First-principles data

DFT (PBE) run on Pb (Fm-3m) finished: elastic tensor component C44 = 17.16 GPa; vs experiment: C44 14.8 GPa (single crystal, 298 K)
MACE-MPA-0 (machine-learned potential) run on HgCaOSe (P3m1) finished: elastic tensor component C44 = 1.76 GPa, Voigt-Reuss-Hill Poisson ratio ν_VRH = 0.443
PET-MAD-S 1.6 (machine-learned potential) run on Zn3CdTe4 (P3m1) finished: elastic tensor component C44 = 16.90 GPa
MACE-MPA-0 (machine-learned potential) run on Ca4AsBiO (I4mm) finished: elastic tensor component C44 = 28.85 GPa
DFT (PBEsol) run on Ga2NP (P-4m2) finished: elastic tensor component C44 = 84.31 GPa
GFN1-xTB (tight binding) run on wurtzite indium(III) arsenide (P63mc) finished: elastic tensor component C44 = 11.54 GPa, Voigt-Reuss-Hill Poisson ratio ν_VRH = 0.373, empirically estimated Vickers hardness = 2.218 GPa, longitudinal sound speed in the polycrystalline material = 3.596 km s⁻¹, v_t (polycrystal) = 1.619 km s⁻¹, Debye temperature from elastic constants = 178.8 K; vs experiment: InAs (F-43m): Poisson's ratio 0.3, longitudinal speed of sound 4.28 km/s, transverse speed of sound 2.35 km/s, Debye temperature 250 K; InAs (sphalerite, F-43m): Vickers hardness 3.3 GPa
PET-OMAD-S (machine-learned potential) run on In4PAs3 (R3m) finished: elastic tensor component C44 = 22.95 GPa
SevenNet-l3i5 (machine-learned potential) run on Mg2GeZnO4 (P4mm) finished: elastic tensor component C44 = 1.14 GPa
PET-OMAD-S (machine-learned potential) run on NaPt4Sb2 (R-3m) finished: elastic tensor component C44 = 19.19 GPa, Voigt-Reuss-Hill Poisson ratio ν_VRH = 0.386, longitudinal sound speed in the polycrystalline material = 2.600 km s⁻¹, v_t (polycrystal) = 1.121 km s⁻¹, Debye temperature from elastic constants = 140.1 K
SevenNet-0 (machine-learned potential) run on SrPbNF (R3m) (remark: doubtful: it relaxed to a cell whose proportions differ from the given one's by over 8%) finished: elastic tensor component C44 = 1.01 GPa, Voigt-Reuss-Hill Poisson ratio ν_VRH = 0.354
MACE-MPA-0 (machine-learned potential) run on K2Ca2AsBi (P4mm), keeping the K2Ca2AsSb lattice finished: elastic tensor component C44 = 9.62 GPa, Voigt-Reuss-Hill Poisson ratio ν_VRH = 0.293, longitudinal sound speed in the polycrystalline material = 3.561 km s⁻¹, v_t (polycrystal) = 1.928 km s⁻¹, Debye temperature from elastic constants = 194.8 K
DFT (PBEsol) run on palladium finished: elastic tensor component C44 = 78.63 GPa, Voigt-Reuss-Hill Poisson ratio ν_VRH = 0.381, longitudinal sound speed in the polycrystalline material = 4.806 km s⁻¹, v_t (polycrystal) = 2.111 km s⁻¹, Debye temperature from elastic constants = 290.3 K; vs experiment: C44 71.7 GPa (single crystal), Poisson's ratio 0.38, longitudinal speed of sound 4540 m/s (fcc, 293 K), transverse speed of sound 1900 m/s (fcc), Debye temperature 275 K
Stillinger-Weber (force field) run on Cd2HgSeTe2 (I-4m2) finished: elastic tensor component C44 = 24.02 GPa, Voigt-Reuss-Hill Poisson ratio ν_VRH = 0.305, longitudinal sound speed in the polycrystalline material = 3.320 km s⁻¹, v_t (polycrystal) = 1.757 km s⁻¹, Debye temperature from elastic constants = 184.8 K
DFT (PBE) run on rock salt vanadium mononitride (Fm-3m) finished: elastic tensor component C44 = 126.8 GPa, Voigt-Reuss-Hill Poisson ratio ν_VRH = 0.283, longitudinal sound speed in the polycrystalline material = 9.253 km s⁻¹, v_t (polycrystal) = 5.089 km s⁻¹, Debye temperature from elastic constants = 818.8 K; vs experiment: Debye temperature 420 K (B1, calorimetric, computed per mole of metal atoms, not per mole of all atoms, low-temperature specific heat); VN (Fm-3m): C44 133 GPa (film, line-focus acoustic microscopy), Poisson's ratio 0.256 (film, VRH average of measured elastic constants)
MACE-MPA-0+D3(BJ) (machine-learned potential) run on wurtzite AlN (P63mc) finished: elastic tensor component C44 = 105.8 GPa, Voigt-Reuss-Hill Poisson ratio ν_VRH = 0.248, empirically estimated Vickers hardness = 16.30 GPa, longitudinal sound speed in the polycrystalline material = 9.932 km s⁻¹, v_t (polycrystal) = 5.749 km s⁻¹, Debye temperature from elastic constants = 869.8 K; vs experiment: C44 125 GPa, Poisson's ratio 0.238 (ceramic, hot pressed, 2 um grains, 1% voids), Knoop hardness 1200 kgf/mm² (wurtzite, 300 K), longitudinal speed of sound 11 km/s, transverse speed of sound 6.4 km/s (from the single-crystal elastic constants), Debye temperature 950 K
MACE-MPA-0+D3(BJ) (machine-learned potential) run on In2PSb (P-4m2) finished: elastic tensor component C44 = 26.92 GPa, Voigt-Reuss-Hill Poisson ratio ν_VRH = 0.346, empirically estimated Vickers hardness = 2.786 GPa, longitudinal sound speed in the polycrystalline material = 3.852 km s⁻¹, v_t (polycrystal) = 1.870 km s⁻¹, Debye temperature from elastic constants = 201.2 K
PET-MAD-S 1.6+D3(BJ) (machine-learned potential) run on AlGa3AsSb3 (R3m) finished: elastic tensor component C44 = 29.18 GPa, Voigt-Reuss-Hill Poisson ratio ν_VRH = 0.260, empirically estimated Vickers hardness = 4.921 GPa, longitudinal sound speed in the polycrystalline material = 4.385 km s⁻¹, v_t (polycrystal) = 2.499 km s⁻¹, Debye temperature from elastic constants = 276.0 K
rigid-ion Morse (force field) run on Sn2AlCuO6 (R3) finished: elastic tensor component C44 = 52.53 GPa, Voigt-Reuss-Hill Poisson ratio ν_VRH = 0.318, longitudinal sound speed in the polycrystalline material = 6.113 km s⁻¹, v_t (polycrystal) = 3.159 km s⁻¹, Debye temperature from elastic constants = 483.0 K
DFT (PBE) run on SnTi3 (Pm-3m) finished: elastic tensor component C44 = 85.80 GPa, Voigt-Reuss-Hill Poisson ratio ν_VRH = 0.350
MACE-MPA-0 (machine-learned potential) run on Ni2GeSi2 (I4/mmm) (remark: doubtful: it relaxed to a cell whose proportions differ from the given one's by over 8%) finished: elastic tensor component C44 = 24.04 GPa
DFT (PBE) run on B2 RuTi (Pm-3m) finished: elastic tensor component C44 = 87.45 GPa, Voigt-Reuss-Hill Poisson ratio ν_VRH = 0.283, longitudinal sound speed in the polycrystalline material = 6.524 km s⁻¹, v_t (polycrystal) = 3.589 km s⁻¹, Debye temperature from elastic constants = 487.2 K
GFN1-xTB (tight binding) run on Sn5Ge4Pb (R3m) finished: elastic tensor component C44 = 17.47 GPa
SevenNet-l3i5 (machine-learned potential) run on InZrMgC (P-6m2) finished: elastic tensor component C44 = 13.90 GPa, Voigt-Reuss-Hill Poisson ratio ν_VRH = 0.304, longitudinal sound speed in the polycrystalline material = 4.284 km s⁻¹, v_t (polycrystal) = 2.275 km s⁻¹, Debye temperature from elastic constants = 285.0 K
MACE-MPA-0 (machine-learned potential) run on WMoO6 (P4/mmm) finished: elastic tensor component C44 = 63.18 GPa